Calculated properties

GaAl3Ir4Ba8 (R3m) by r²SCAN => volume 37.4 Å³ per atom
rock-salt ZrN by SCAN => volume 12.0 Å³ per atom [measured: volume = 11.99 Å³/atom (diffraction)]